r²SCAN predicts that Cu2As in P4/nmm, tetragonal has a density of states within about 0.2 eV of the Fermi energy of 0.321 states/eV per atom, a directionally averaged bare plasma frequency of 6.262 eV, an ω_p (basal plane) of 6.692 eV, a c-axis Drude plasma frequency of 5.299 eV, a product of resistivity and electron mean free path, averaged over directions of 10.51 10⁻¹⁶ Ω m² and a basal-plane ρλ of 9.498 10⁻¹⁶ Ω m². LDA gives HfSn2SSe5 in P3m1 (remark: doubtful: the gap is so narrow that the bands may be inverted) an electron band mass of 0.40 mₑ. r2SCAN+D3(BJ) gives H5NCl2 in Imm2, orthorhombic (at 2 GPa) a frequency of the lowest Γ-point optical mode (negative values denote imaginary frequencies) of 111.4 1/cm. rVV10 predicts that Ca2CdBr6 in C2/m has a calculated band gap E_g of 2.65 eV. PBEsol gives Pb3SnTe4 in R-3m an E_form of -0.35 eV atom⁻¹. WC gives NiAs-type BeTe in P63/mmc (remark: doubtful: it includes the strain energy of another functional's geometry) an energy relative to zinc blende of 407.8 meV/atom. r²SCAN predicts that InAl2SbAs2 in Cm, monoclinic has an E_form of -0.43 eV atom⁻¹. sX-LDA predicts that SiP in R-3m, rhombohedral (-2% biaxial strain in the (0001) plane) has a calculated band gap E_g of 0.71 eV. Measurements on unstrained SiP (Cmc21) find a band gap of 1.71 eV. r²SCAN predicts that HfZr4WN6 in P3m1 has a V/N of 11.6 Å^3/atom. HISS gives NbNi2 in P6/mmm, hexagonal a frequency of the lowest Γ-point optical mode (negative values denote imaginary frequencies) of -55.89 1/cm. PBEsol predicts that Ba2Ag2SeTeCl2 in P4mm, tetragonal has an E_form of -1.49 eV atom⁻¹. PBEsol predicts that Ba2MgRh in R3m, rhombohedral has a density of states within about 0.2 eV of the Fermi energy of 0.956 states/eV per atom, a mean Fermi velocity ⟨v_F⟩ of 2.784 10⁵ m/s, a C11 of 32.49 GPa, a C12 of 32.03 GPa, a C13 of 6.22 GPa and a C33 of 16.41 GPa. PBEsol predicts that Si2CGe in P3m1, trigonal (+0.8% biaxial strain in the (0001) plane) has an electron-phonon resistivity at 300 K of 63.9 μΩ cm. r²SCAN gives Nb6VAl in Cmmm, orthorhombic an electron-phonon coupling strength λ of 0.960 and an electronic mean free path ℓ at 300 K of 1.861 nm. PBEsol gives TaW in P4/nmm, tetragonal a C13 of 188.6 GPa, a C33 of 385.8 GPa, a C44 of 104.4 GPa, a ν (Hill average) of 0.322, a longitudinal acoustic velocity (polycrystalline average) of 4.695 km/s and a shear sound speed (polycrystalline) of 2.408 km/s. HSE06 predicts that ordered Rb0.5Cs0.5ZnP in P-3m1, trigonal has a density of 4.114 g/cm³, a mean nearest-neighbor separation of 2.816 Å, a length of lattice vector a of 4.122 Å, a c-axis lattice parameter of 11.28 Å and a ⟨d_NN⟩ (Cs site, 12-fold coordination) of 3.765 Å. MGGAC predicts that ordered Ge0.5Si0.5O2 in Cmmm, orthorhombic (at 8 GPa) has a calculated band gap E_g of 4.97 eV. PBEsol gives TaNiP in P63/mmc, hexagonal a basal-plane ρλ of 22.29 10⁻¹⁶ Ω m², a ρλ along the c-axis of 29.98 10⁻¹⁶ Ω m², a ν (Hill average) of 0.321, a longitudinal acoustic velocity (polycrystalline average) of 5.719 km/s, a shear sound speed (polycrystalline) of 2.934 km/s and a Debye temperature Θ_D from the average sound velocity of 415.2 K. r²SCAN gives Mg2SiS4 in Fd-3m, cubic a V/N of 18.8 Å^3/atom. rSCAN predicts that SrZrPd2 in P4/mmm has a density of states within about 0.2 eV of the Fermi energy of 0.618 states/eV per atom. vdW-DF3-opt2 predicts that Au2ZnSiTe4 in I-42m has an E_form of -0.02 eV atom⁻¹. r²SCAN gives ordered SrGe0.5Si0.5N2 in I-4, tetragonal a harmonic average of the effective mass of holes over crystal directions of 1.315 mₑ. LDA predicts that In3GaP3As in Pm (-0.75% biaxial strain in the (001) plane) has a V/N of 23.8 Å^3/atom. r²SCAN predicts that TlCu3O2 in P2, monoclinic has a frequency of the lowest Γ-point optical mode (negative values denote imaginary frequencies) of 21.99 1/cm. r²SCAN predicts that Li2SrTiO4 in I-42m, tetragonal has an E_form of -2.92 eV atom⁻¹. MS1 gives BaAu2In in R-3m, rhombohedral a density of states within about 0.2 eV of the Fermi energy of 0.429 states/eV per atom and a mean Fermi velocity ⟨v_F⟩ of 7.560 10⁵ m/s. PET-OMAD-S (machine-learned potential) gives Cs4IF3 in Pm-3m, cubic (remark: doubtful: the cell and its end members may not have kept one structure) an excess enthalpy over a mechanical mixture of Fm-3m CsF and Fm-3m CsI of 246.2 meV/atom. PET-OMat-S (machine-learned potential) predicts that Ti2HfBi in P4/mmm (remark: without LO-TO splitting) has an ω_max(Γ) of 200 1/cm. r2SCAN+SOC gives CaZnTe2 in P-31m, trigonal a V/N of 28.5 Å^3/atom. PBEsol predicts that BaAu2P4 in Fddd, orthorhombic has a V/N of 21.9 Å^3/atom. Experimentally, BaAu2P4 (Fddd) has a volume of 22.54 Å³/atom (293 K, diffraction). PBEsol gives CsVS2 in C2/c, monoclinic (remark: without LO-TO splitting) an ω_max(Γ) of 469 1/cm. PET-MAD-S 1.6 (machine-learned potential) gives perovskite LaLuO3 (-1% biaxial strain in the (001) plane) a V/N of 14.3 Å^3/atom.